Computed values

orthorhombic BC$_{2}$As (Pmm2) by DFT-PBEsol → bulk modulus B$_{0}$ 230 GPa
orthorhombic Pt$_{3}$HgO$_{6}$ (Cmmm) by MACE-MPA-0 (machine-learned potential) → bulk modulus B$_{0}$ 178 GPa
hexagonal ZrSiC$_{2}$ (P6$_{3}$mc) by PET-OMat-S (machine-learned potential) → bulk modulus B$_{0}$ 162 GPa
cubic InN by DFT-PBE → bulk modulus B$_{0}$ 114 GPa [expt.: InN (P63mc): bulk modulus 125.5 GPa (powder, x-ray diffraction in a diamond-anvil cell)]
tetragonal LiZnSbS$_{4}$ (I$\bar{4}$), pressure: 0.5 GPa by DFT-PBE → bulk modulus B$_{0}$ 25 GPa
cubic CuAl$_{3}$ (Pm$\bar{3}$m) by PET-OMAD-S (machine-learned potential) → bulk modulus B$_{0}$ 85 GPa
hexagonal Zr$_{3}$Co$_{3}$Ge$_{2}$Si (P$\bar{6}$2m) by PET-OMat-S (machine-learned potential) → bulk modulus B$_{0}$ 157 GPa
cubic PdSe$_{2}$, starting from the pyrite prototype by rVV10 → bulk modulus B$_{0}$ 83 GPa